SrCuC [P1, #1] by r²SCAN → atomic volume 18 Å³/atom
Sc2MoFe3 [P6_3/mmc, #194] by r²SCAN → atomic volume 15 Å³/atom
SrMnGeO5 [C2/c] by r2SCAN+U → atomic volume 12 Å³/atom
Cu3FeGaRh3O9 [P3m1, #156] by r2SCAN+U → atomic volume 11 Å³/atom
Ti2TaMn3Ge3 [Amm2] by r²SCAN → atomic volume 15 Å³/atom
Ba5NiO2 [I4/mmm, #139] by r²SCAN → atomic volume 40 Å³/atom
MgNi4O8 [R-3m] by r2SCAN+U → atomic volume 10 Å³/atom
aluminum fluoride [P4_12_12, #92] by r²SCAN → atomic volume 12 Å³/atom; vs lab value: AlF3 (R-3c): volume = 10.90 Å³/atom (diffraction)
Sc2B [P-3m1] by r²SCAN → atomic volume 17 Å³/atom
Ca2RhSi [P4/nmm] by r²SCAN → atomic volume 31 Å³/atom
Mn2FeCo [P4/nmm] by r²SCAN → atomic volume 12 Å³/atom
Ca3LaMnBi5 [P2_1/m, #11] by r²SCAN → atomic volume 32 Å³/atom
Sc3Pt2In3 [P-62m, #189] by r²SCAN → atomic volume 20 Å³/atom
Sr3LaScAs4 [P21/m] by r²SCAN → atomic volume 30 Å³/atom
SrAg3GaSe4 [P-42m, #111] by r²SCAN → atomic volume 24 Å³/atom
Zn6Fe23O40 [Cm, #8] by r2SCAN+U → atomic volume 11 Å³/atom